First-principles data

## C13H11Br2N2Sb (Cm), at 2 GPa
r²SCAN results
unit cell dimension c: 5.322 Å
density ρ: 2.463 g cm⁻³
mean nearest-neighbor separation: 1.281 Å
shortest N–X distance (X in the first shell): 1.328 Å
maximum distance from N to its first-shell neighbors: 1.352 Å
experimental value: C13H11Br2N2Sb (Cm): a = 7.781, b = 16.546, c = 5.573 Å (single crystal, 120 K, single-crystal X-ray diffraction, on the paper's own axes)

## CoTaV (P4/nbm, no. 125)
MACE-MPA-0 (machine-learned potential) results
volume: 14.1 Å³ per atom

## Co5Cr2Mn (Cmmm, no. 65)
SevenNet-0 (machine-learned potential) results
bulk modulus B: 173 GPa

## C34H24Te2 (C2/c, no. 15)
r²SCAN+D4 results
electron band mass: 1.37 m0

## Cs2MgSi (Cmcm, no. 63)
PBEsol results
frequency of the lowest Γ-point optical mode (negative values denote imaginary frequencies): 34.82 cm-1

## C4H7BrINTe2 (Cc, no. 9), at a pressure of 9 GPa
GLLB-SC results
calculated electronic band gap: 2.02 eV

## As2Se5Sn2 (P-3m1, no. 164)
MACE-MPA-0+D3(BJ) (machine-learned potential) results
VRH shear modulus G: 18.39 GPa
Young's modulus (Voigt–Reuss–Hill average): 47.48 GPa
single-crystal elastic constant C11: 73.75 GPa
single-crystal elastic constant C12: 26.98 GPa
single-crystal elastic constant C13: 28.79 GPa
single-crystal elastic constant C33: 39.59 GPa

## FeMgSc2 (P4/mmm, no. 123)
LDA results
remark: doubtful: it includes the strain energy of another functional's geometry
E_form: -0.16 eV atom⁻¹